Simulation summary

[DFT (PBEsol)] GaGd4SbS9 (Aea2, no. 41) (remark: in its own antiferromagnetic order): net magnetization = 0.00 μB per atom
[vdW-DF3-opt2] half-Heusler NiTiSb: net magnetization = 0.00 μB per atom
[DFT-LDA] Na2IrO3 (sodium iridium oxide) (C2/m, no. 12): net magnetization = 0.17 μB per atom
[BLYP] CsCl-type GaRu: net magnetization = 0.00 μB per atom
[BLYP] 1T-VSe2 (P-3m1) (remark: it relaxed far from the starting structure): net magnetization = 0.35 μB per atom
[r²SCAN0] M-type hexaferrite Fe12PbO19: net magnetization = 0.62 μB per atom [measured: saturation moment per atom 0.581 μB (M-type hexaferrite)]
[DFT (PBE)] SrFe2As2 (I4/mmm) (remark: in its own antiferromagnetic order): net magnetization = 0.00 μB per atom
[revTPSS] YbPO4 (I41/amd): net magnetization = 0.17 μB per atom
[LAK] MgZn2-type Mn2Hf (remark: in its own antiferromagnetic order): net magnetization = 0.00 μB per atom
[vdW-DF-cx] Fe3Al2Si4 (iron aluminum silicide) (Cmcm, no. 63): net magnetization = 0.00 μB per atom
[r²SCAN+rVV10] Ni2TmB2C (I4/mmm, no. 139) (remark: 4f moments left out): net magnetization = 0.00 μB per atom
[DFT-LDA] Y-Pb compound Y5Pb3 (P63/mcm, no. 193): net magnetization = 0.00 μB per atom
[r²SCANh] Mn4Nb2O9 (manganese niobium oxide) (P-3c1, no. 165) (remark: in its own antiferromagnetic order): net magnetization = 0.00 μB per atom
[AM05] MnSiO3 clinopyroxene (remark: in its own antiferromagnetic order): net magnetization = 0.00 μB per atom
[vdW-DF3-opt2] gamma-tungsten oxide (W18O49): net magnetization = 0.00 μB per atom
[AM05] Cs2AgF4 (cesium silver fluoride) (Cmce, no. 64): net magnetization = 0.14 μB per atom [measured: saturation moment per atom 0.1286 μB (saturation magnetization)]
[B3LYP] D022 Ni3V (I4/mmm, no. 139): net magnetization = 0.00 μB per atom
[OFR2] tetragonal U3Si: net magnetization = 0.00 μB per atom
[LAK] siderite (FeCO3) (R-3c, no. 167) (remark: in its own antiferromagnetic order): net magnetization = 0.00 μB per atom
[revPBE+D3] hexagonal Laves phase Ru2Gd: net magnetization = 2.27 μB per atom [measured: saturation moment per atom 2.1 μB (MgZn2 type, 0 K)]
[LAK] dolerophanite (Cu2O5S): net magnetization = 0.12 μB per atom [measured: CuS0.5O2.5 (alloy, C2/m): saturation moment per atom 0.0575 μB (along b, 1.5 K, neutron diffraction)]
[LAK] C14 Laves phase Fe2Nb: net magnetization = 1.66 μB per atom
[PBE0] zircon-type VGdO4 (remark: in its own antiferromagnetic order): net magnetization = 0.00 μB per atom
[HSE06+D3] sursassite Mn2Al3Si3O14H3 (remark: D3 may have made this false; in its own antiferromagnetic order): net magnetization = 0.00 μB per atom
[optB86b-vdW] wolframite-type WFeO4 (remark: in its own antiferromagnetic order): net magnetization = 0.00 μB per atom
[DFT (r2SCAN)] GdCd4O10B3 (Cm, no. 8) (remark: in its own antiferromagnetic order): net magnetization = 0.00 μB per atom
[r²SCANh] C14 Os2Y: net magnetization = 0.16 μB per atom
[HSEsol] B2 ZrCo (Pm-3m): net magnetization = 0.50 μB per atom
[rVV10] GdIr2 (Fd-3m): net magnetization = 2.34 μB per atom [measured: saturation moment per atom 2.28 μB (cubic Laves)]
[PBE0] Th-Rh compound ThRh3 (Pm-3m, no. 221): net magnetization = 0.00 μB per atom
[r²SCAN+D3] rutile-type IrO2: net magnetization = 0.00 μB per atom
[vdW-DF3-opt2] orthoferrite FeSmO3 (Pnma, no. 62) (remark: in its own antiferromagnetic order; 4f moments left out): net magnetization = 0.00 μB per atom [measured: saturation moment per atom 0.0082 μB (orthoferrite, in a saturating field, weak ferromagnetic moment of canted antiferromagnet)]